According to r2SCAN meta-GGA, ordered LuSc0.5In0.5N2 in P4/mmm has a hole effective mass m_h* harmonically averaged over directions of 0.227 m0.
At the r²SCAN+rVV10 level, Sn2NiF6 in P-3 shows an enthalpy of formation of -2.31 eV atom⁻¹.
At the DFT (PBEsol) level, ordered In0.75Al0.25Sb0.75As0.25 in Cm shows an enthalpy of formation of -0.12 eV atom⁻¹.
At the PBEsol+SOC level, NaLi2YP2 in P-3m1 shows a hole effective mass m_h* harmonically averaged over directions of 0.295 m0.
At the SevenNet-l3i5 (machine-learned potential) level, ordered In0.75Ga0.25P in Amm2 shows an average volume per atom of 26.5 A^3/atom.
According to SG4, LaCu2Ga3 in P6/mmm has a mean density of states in a window of roughly ±0.2 eV centred on E_F of 0.301 states/eV per atom.
At the PET-OMat-S (machine-learned potential) level, SrAlPt2Ga4 in Amm2 shows an average volume per atom of 19.3 A^3/atom.
At the DFT (PBEsol) level, Li2RhO2F in P-3m1 shows an enthalpy of formation of -1.83 eV atom⁻¹.
At the DFT (PBEsol) level, Li5GaO4 (pentalithium gallate) in P2/m (constrained to the Li5InO4 lattice) shows a calculated E_g^dir of 3.023 eV.
At the r²SCAN+SOC level, MgAuZn2Se4 in I-42m shows an average volume per atom of 24.2 A^3/atom.
At the GW (G₀W₀@HSE06) level, YSc3In2N6 in P3m1 shows a calculated VBM–CBM gap of 1.65 eV.
According to M05, CaIn2O4 (calcium indate) in Fd-3m has a calculated VBM–CBM gap of 4.57 eV. Experimentally, CaIn2O4 (orthorhombic, Pnma) has a band gap of 3.88 eV (powder, diffuse reflectance).
According to SevenNet-0 (machine-learned potential), WCu2Ni in I4/mmm has a bulk modulus B_0 of 212 GPa.
According to r2SCAN meta-GGA, InAl2BN4 in P-42m ((001) in-plane biaxial strain of +1%) has a strain energy E_s of 2.054 meV atom⁻¹ and an average of the two in-plane principal stresses (tension taken as positive) of 3.331 GPa.
At the HSE06 hybrid DFT level, Pb7CdTe8 in Pmmm shows an enthalpy of formation of -0.45 eV atom⁻¹.
At the DFT (PBEsol) level, BeAg2SiSe4 in I-4 shows a bulk modulus B_0 of 66 GPa.